DFT results

When rhombohedral ordered Ga0.5Al0.5As0.5Sb0.5 (space group R3m) (P = 3 GPa) is calculated with GW (G0W0@PBE), the calculated E_gap is 1.1 eV.
We ran MACE-MPA-0 (machine-learned potential) on hexagonal titanium molybdenum nitride (TiMoN2) (space group P-6m2) and found that its polycrystalline shear modulus in the Voigt-Reuss-Hill approximation is 132.6 GPa, its Young's modulus (Voigt–Reuss–Hill average) is 341.1 GPa, its elastic constant C11 is 533.7 GPa, its elastic constant C12 is 192.4 GPa, its elastic constant C13 is 160.4 GPa and its elastic constant C33 is 358.3 GPa.
When alpha-yttrium (P = 2 GPa) is calculated with MEAM (force field), the atomic volume is 32 Å^3/atom. As measured, Y (P63/mmc) at ambient pressure has a volume of 33.18 Å³/atom (diffraction).
When orthorhombic Hf2NTe (space group Pmm2) is calculated with MACE-MPA-0 (machine-learned potential) (remark: doubtful: it relaxed to a cell whose proportions differ from the given one's by over 8%), the heat of formation is -0.8 eV atom⁻¹.